Calculated properties

Formula  Space group  System  Functional  Remark  Result  observed
chalcopyrite zinc germanium arsenide  -  -  PBEsol  -  cell volume per atom 22.4 Å³/atom  volume 22.40 Å³/atom (diffraction)
trigonal Ni2 S3 Se3 Te1  #162  2:2 superlattice  PBEsol  -  B<sub>0</sub> 68 GPa  -
tetragonal Cd2 Ge1 N4 Si1  #82  1:1 superlattice  PBEsol  -  directional harmonic mean hole mass ⟨1/m<sub>h</sub>*⟩⁻¹ 1.054 m_0  -
trigonal ordered Hf<sub>0.5</sub>Ti<sub>0.5</sub>S<sub>2</sub>  #164  3:3 superlattice  HSE06+D3  -  cell volume per atom 21.1 Å³/atom  -
orthorhombic ordered ZrIn<sub>0.5</sub>Ga<sub>0.5</sub>  #65  -  r2SCAN  -  cell volume per atom 20.4 Å³/atom  -
orthorhombic Pb1 Pt5  #65  -  r2SCAN  -  ρ<sub>calc</sub> 19.81 g/cm3; mean NN distance 2.799 angstrom; lattice constant a 4.145 angstrom; lattice constant b 12.14 angstrom; lattice constant c 3.940 angstrom; Pb–neighbour distance averaged over the 12 closest atoms 2.876 angstrom  -
monoclinic Mo3 Nb1 Ta2  #12  -  PET-MAD-S 1.6 (machine-learned potential)  -  VRH shear modulus G 73.85 GPa; VRH-averaged elastic modulus E 191.8 GPa; Poisson's ratio (Hill) 0.299; isotropic aggregate V<sub>P</sub> 4.591 km s⁻¹; polycrystalline shear wave velocity 2.459 km s⁻¹; elastic Debye temperature θ<sub>D</sub> 319.1 K  -
orthorhombic Ir1 Rh1 V2  #65  1:1 superlattice  PBEsol  -  density of states N(E) averaged over approximately E<sub>F</sub> ± 0.4 eV 0.823 states/eV per atom; VRH shear modulus G 110.7 GPa; VRH-averaged elastic modulus E 293.1 GPa; Poisson's ratio (Hill) 0.324; isotropic aggregate V<sub>P</sub> 5.848 km s⁻¹; polycrystalline shear wave velocity 2.985 km s⁻¹  -
EuAuAs  P63/mmc  -  SevenNet-0 (machine-learned potential)  -  formation energy per atom -0.94 eV atom⁻¹  -
HfScGa4  Pmmm  1 + 1 superlattice  r2SCAN  -  computed E<sub>gap</sub> 0.00 eV  -
hexagonal CsMnBr<sub>3</sub> (cesium manganese bromide)  #194  -  SOGGA  not the ground state  formation energy per atom -1.31 eV atom⁻¹  -
cubic BaTiS<sub>3</sub> (barium titanium sulfide)  #221  -  r2SCAN  -  cell volume per atom 22.4 Å³/atom  BaTiS3 (P63/mmc): volume 22.92 Å³/atom (diffraction)
rhombohedral C2 Cu3 Ni3  #148  2:2 superlattice  r2SCAN  -  cell volume per atom 10.3 Å³/atom  -
Zr4Co3Ga  P4/mmm  -  LDA  -  computed E<sub>gap</sub> 0.00 eV  -
GeSeS  Pc  1 + 1 superlattice  HSE06+D3  -  ρ<sub>calc</sub> 3.655 g/cm3; mean NN distance 2.267 angstrom; lattice constant c 6.215 angstrom; S–neighbour distance averaged over the 2 closest atoms 2.228 angstrom; Se–neighbour distance averaged over the 2 closest atoms 2.355 angstrom  GeSeS (β): density 3.6 g/cm³ (phase obtained by shock compression)
Ga4TeSeS2  P3m1  1 + 1 superlattice  LDA  doubtful: the gap is so narrow that the bands may be inverted  m<sub>e</sub>* 0.14 m_0  -
PtAlIn  P4/nmm  1 + 1 superlattice  MS-B86bl  -  formation energy per atom -0.72 eV atom⁻¹  -
orthorhombic ordered MgSe<sub>0.5</sub>S<sub>0.5</sub>  #29  2:2 superlattice  r2SCAN  -  cell volume per atom 24.3 Å³/atom  -
cubic Ir1 Rh1 Ti1 Zn1  #216  -  OFR2  doubtful: the average over energy may be far from the value at the Fermi level itself, and can even change the other way  density of states N(E) averaged over approximately E<sub>F</sub> ± 0.4 eV 0.258 states/eV per atom  -
tetragonal Ba1 Cd1 Sb2  #129  -  SG4  -  formation energy per atom -0.62 eV atom⁻¹  -
CdHgC2N4  R-3m  2 + 2 superlattice  HSE06  doubtful  directional harmonic mean hole mass ⟨1/m<sub>h</sub>*⟩⁻¹ 1.066 m_0  -
orthorhombic In2 Nb1 O8 V1  #38  1:1 superlattice  LAK  -  m<sub>e</sub>* 2.89 m_0  -
orthorhombic ordered GaAs<sub>0.5</sub>P<sub>0.5</sub>  #26  1:1 superlattice  HSE06  -  ρ<sub>calc</sub> 4.710 g/cm3; mean NN distance 2.389 angstrom; lattice constant a 3.930 angstrom; lattice constant b 6.803 angstrom; lattice constant c 6.470 angstrom; P–neighbour distance averaged over the 4 closest atoms 2.377 angstrom  -
Ga6N3P2As  Pm  -  r2SCAN  -  cell volume per atom 15.7 Å³/atom  -